First-principles data

r²SCAN predicts that Rh₄Co in C2/m, monoclinic has a magnetization M of 0.6 μ_B/atom.
GGA-PBEsol gives NbRhSb in F-43m, cubic a magnetization M of 0.2 μ_B/atom.
r²SCAN predicts that a LaFeSi₂(100) slab in Cmcm, orthorhombic (10.3 Å film) has a magnetization M of 0.6 μ_B/atom.
r²SCAN gives a Mn₂RuSn(110) slab in F-43m, cubic (6.4 Å film) a magnetization M of 1.9 μ_B/atom.
Measurements on Fe2AlB2 (Cmmm) find a net moment of 0.48 μB/atom (at 2 K, by magnetometry, on a single crystal). r²SCAN gives Fe2AlB2 in Cmmm a magnetization M of 0.6 μ_B/atom.
r²SCAN predicts that a CoCu₈(001) slab in I4/mmm, tetragonal (7.1 Å film) has a magnetization M of 0.2 μ_B/atom.
PBEsol+SOC predicts that a UAsTe(100) slab in P4/nmm, tetragonal (8.1 Å film) has a magnetization M of 0.6 μ_B/atom.
optPBE-vdW gives a (010) film of Ti4Fe2As3 (about 11 Å thick ({10-10} on the underlying hexagonal axes), with Nb for the outermost Ti) a magnetization M of 0.4 μ_B/atom.
DFT-LDA gives Ba₃MnSb₂O₆ in P-3m1, trigonal a magnetization M of 0.4 μ_B/atom.
HSE12 gives a Fe₄GaAl₅(110) slab in P4/mmm, tetragonal (4.1 Å film) a magnetization M of 1.1 μ_B/atom.
DFT-LDA predicts that NbCo₃NiAg in R3m, rhombohedral has a magnetization M of 0.3 μ_B/atom.
HSE predicts that a MoBiO₄(010) slab in Pnc2, orthorhombic (5.4 Å film) has a magnetization M of 0.2 μ_B/atom.